Computed values

IrNi3Cs4O8 [C2/m, monoclinic] was studied in r²SCAN, where its formation energy per atom equals -1.27 eV/atom.
Pd2YB2 [C2/c, monoclinic] was studied in r²SCAN, where its bulk modulus equals 157 GPa.
Within GW (G₀W₀@r2SCAN), α-MgSO4 (start: r²SCAN) is found to have a computed band gap E_g of 9.69 eV.
HgGd2Se4 [I-42d, tetragonal] was studied in r²SCAN, where its site magnetic moment (max.) equals 6.98 Bohr magnetons, its magnetic polarization J equals 0.00 T and its lowest energy among non-FM spin configurations, referenced to FM equals -1 meV per magnetic atom.
TiCuBaS3 [Cmcm, orthorhombic] was studied in r²SCAN, where its formation energy per atom equals -1.59 eV/atom.
Within r2SCAN+U, MnCu2KO6 [Cmcm, orthorhombic] is found to have a magnetic moment per atom of 0.00 μB/atom.
Within r2SCAN+rVV10, Be11CP6 [P1] is found to have a magnetic moment per atom of 0.00 μB/atom.
BiMg2K2Sb [P4/nmm, tetragonal] (gap: HSE06, wavelength: 589, thickness: 500) was studied in r²SCAN, where its computed Kane parameter E_p for the transition across the lowest direct bandgap equals 4.20 eV.
Within evGW0 from PBE, Cd2Ba3O3S2 [R3m, rhombohedral] is found to have an evGW0 direct band gap of 3.59 eV.
BiAgOI2 [P4/nmm, tetragonal] was studied in r2SCAN+rVV10, where its mean atomic volume equals 26.8 Å3/atom.
In the lab, Pu5Ru3 (I4/mcm) shows a volume of 20.83 Å³/atom (diffraction). Within PBE, Pu5Ru3 [I4/mcm] is found to have a mean atomic volume of 21.4 Å3/atom.
Within r2SCAN+rVV10, TaInS2 [P-3m1, trigonal] is found to have a mean atomic volume of 20.7 Å3/atom.